formula	space group	functional	remark	result	measured
RbVF3	R-3m	r2SCAN+U	-	maximum magnetic moment on an individual atom 2.27 Bohr magnetons; volume magnetization μ0M 0.00 T; energetic preference for ferromagnetism over the lowest-lying alternative ordering -80 meV per magnetic atom	-
Ca₂NiOsO₆	P2₁/c	r2SCAN+U	-	maximum magnetic moment on an individual atom 1.65 Bohr magnetons; volume magnetization μ0M 0.00 T; unsigned degree of spin polarisation at EF 100 %	saturation moment per atom = 0.048 μB (powder, 5 K, SQUID hysteresis loop to 5 T)
Li₃Mn₂Sn₂	P4mm	r2SCAN	-	maximum magnetic moment on an individual atom 4.10 Bohr magnetons; volume magnetization μ0M 0.00 T; unsigned degree of spin polarisation at EF 0.0 %; energetic preference for ferromagnetism over the lowest-lying alternative ordering -32 meV per magnetic atom	-
Li₂CuFeO₄	I4̄m2	r2SCAN	-	maximum magnetic moment on an individual atom 3.78 Bohr magnetons; volume magnetization μ0M 0.00 T; energetic preference for ferromagnetism over the lowest-lying alternative ordering -86 meV per magnetic atom	-
U₅C₃S₂	R3̄m	r2SCAN	the magnetic order is undecided	maximum magnetic moment on an individual atom 1.86 Bohr magnetons; volume magnetization μ0M 0.00 T; unsigned degree of spin polarisation at EF 0.0 %	-
YbScAs	I4/mmm	r2SCAN	-	maximum magnetic moment on an individual atom 0.42 Bohr magnetons; volume magnetization μ0M 0.12 T; unsigned degree of spin polarisation at EF 51 %; energetic preference for ferromagnetism over the lowest-lying alternative ordering 3 meV per magnetic atom	-
cubic perovskite barium ruthenate	-	r2SCAN+rVV10	-	maximum magnetic moment on an individual atom 1.22 Bohr magnetons; volume magnetization μ0M 0.40 T; unsigned degree of spin polarisation at EF 60 %; energetic preference for ferromagnetism over the lowest-lying alternative ordering 23 meV per magnetic atom	saturation moment per atom = 0.16 μB (3C cubic perovskite)
LiAlTcO4	Imm2	r2SCAN	-	maximum magnetic moment on an individual atom 1.27 Bohr magnetons; volume magnetization μ0M 0.00 T; energetic preference for ferromagnetism over the lowest-lying alternative ordering -207 meV per magnetic atom	-
NaZnFeF₆	P3̄1c	r2SCAN+U	-	maximum magnetic moment on an individual atom 4.12 Bohr magnetons; volume magnetization μ0M 0.00 T; energetic preference for ferromagnetism over the lowest-lying alternative ordering -3.3 meV per magnetic atom	-
ZnCr₂O₂Cl₄	C2/m	r2SCAN+rVV10	the magnetic order is undecided	maximum magnetic moment on an individual atom 2.42 Bohr magnetons; volume magnetization μ0M 0.41 T; energetic preference for ferromagnetism over the lowest-lying alternative ordering 0.0 meV per magnetic atom	-
CoBrCl	Pna2₁	r2SCAN+U	-	maximum magnetic moment on an individual atom 2.57 Bohr magnetons; volume magnetization μ0M 0.00 T; energetic preference for ferromagnetism over the lowest-lying alternative ordering -23 meV per magnetic atom	-
NiFe4Ti3O12	P-1	r2SCAN+U	the magnetic order is undecided	maximum magnetic moment on an individual atom 3.93 Bohr magnetons; volume magnetization μ0M 0.00 T; energetic preference for ferromagnetism over the lowest-lying alternative ordering -74 meV per magnetic atom	-